Calculated properties

GFN1-xTB (tight binding) run on B3InP4 (P-4m2) (remark: without LO-TO splitting) finished: highest Γ-point phonon frequency = 707 1/cm
PET-MAD-S 1.6 (machine-learned potential) run on ordered W0.5Mo0.5Se2, two-dimensional structure, biaxial in-plane strain ε = -1% (remark: without LO-TO splitting) finished: highest Γ-point phonon frequency = 341 1/cm
MACE-MPA-0 (machine-learned potential) run on Pt2AgAsO4 (Immm) (remark: doubtful: it relaxed to a cell whose proportions differ from the given one's by over 8%; without LO-TO splitting) finished: highest Γ-point phonon frequency = 625 1/cm
DFT-PBEsol run on YGa2 (P6/mmm), +1.5% uniaxial strain along [0001] (remark: without LO-TO splitting) finished: highest Γ-point phonon frequency = 277 1/cm
PBE+D3(BJ) run on GaTlSeTe (P-6m2) (remark: without LO-TO splitting) finished: highest Γ-point phonon frequency = 279 1/cm
DFT (r2SCAN) run on AlInNAs (Pmm2) (remark: without LO-TO splitting) finished: highest Γ-point phonon frequency = 595 1/cm
PET-MAD-S 1.6 (machine-learned potential) run on InTlNP (R3m) (remark: without LO-TO splitting) finished: highest Γ-point phonon frequency = 444 1/cm
PET-OMat-S+D3(BJ) (machine-learned potential) run on SnSSe (P63mc) (remark: without LO-TO splitting) finished: highest Γ-point phonon frequency = 322 1/cm
BLYP+D4 run on cubic AlLaO3 (Pm-3m), under biaxial strain of +1.5% in the (001) plane (remark: without LO-TO splitting) finished: highest Γ-point phonon frequency = 685 1/cm
PET-OMAD-S (machine-learned potential) run on SnPbSeTe (P4/mmm) (remark: without LO-TO splitting) finished: highest Γ-point phonon frequency = 96 1/cm
DFT-PBEsol run on AgLiO (P4/mmm), at 2.5 GPa (remark: without LO-TO splitting) finished: highest Γ-point phonon frequency = 596 1/cm
DFT-PBE run on zinc-blende AlP (F-43m) (remark: without LO-TO splitting) finished: highest Γ-point phonon frequency = 427 1/cm; vs experiment: zone-centre TO phonon = 54.6 meV (300 K)
DFT-PBEsol run on zinc blende MgO (remark: without LO-TO splitting) finished: highest Γ-point phonon frequency = 495 1/cm; vs experiment: MgO (rocksalt, Fm-3m): highest zone-centre phonon = 396.5 cm⁻¹ (single crystal, 295 K, infrared reflectance)
MACE-MPA-0 (machine-learned potential) run on ordered Si0.125Ge0.875 (P-43m), under biaxial strain of +1% in the (110) plane (remark: without LO-TO splitting) finished: highest Γ-point phonon frequency = 335 1/cm
DFT (LDA) run on WS2 (P63/mmc), on the lattice of WSe2 (remark: without LO-TO splitting) finished: highest Γ-point phonon frequency = 415 1/cm; vs experiment: unstrained WS2 (P63/mmc): highest zone-centre phonon = 438.3 cm⁻¹ (powder, 300 K, infrared reflectance)
GFN1-xTB (tight binding) run on ordered Ge0.375Si0.625 (Cm), under uniaxial strain of +0.75% in the [100] direction (remark: without LO-TO splitting) finished: highest Γ-point phonon frequency = 439 1/cm
DFT-PBEsol run on PdRb2C2 (P-3m1) (remark: without LO-TO splitting) finished: highest Γ-point phonon frequency = 1825 1/cm; vs experiment: highest zone-centre phonon = 1842 cm⁻¹ (powder, Raman)
PET-OMAD-S (machine-learned potential) run on 3C-SiC (F-43m) (remark: without LO-TO splitting) finished: highest Γ-point phonon frequency = 782 1/cm; vs experiment: highest zone-centre phonon = 797.5 cm⁻¹ (3C (zinc blende), 292 K, FTIR reflectance)
MACE-MPA-0 (machine-learned potential) run on Ru2ZrN3 (Immm) (remark: without LO-TO splitting) finished: highest Γ-point phonon frequency = 342 1/cm
PET-OMat-S (machine-learned potential) run on TaCu (P-6m2) (remark: without LO-TO splitting) finished: highest Γ-point phonon frequency = 214 1/cm
SevenNet-l3i5 (machine-learned potential) run on NiLiO6Br (P312) (remark: without LO-TO splitting) finished: highest Γ-point phonon frequency = 634 1/cm
DFT-PBE run on AlCuSiSe4 (I-4), under biaxial strain of -1.5% in the (001) plane (remark: without LO-TO splitting) finished: highest Γ-point phonon frequency = 406 1/cm
MACE-MPA-0 (machine-learned potential) run on LiScO2 (P-6m2) (remark: without LO-TO splitting) finished: highest Γ-point phonon frequency = 460 1/cm
PET-MAD-S 1.6 (machine-learned potential) run on MoTi2HfN4 (P3m1) (remark: without LO-TO splitting) finished: highest Γ-point phonon frequency = 685 1/cm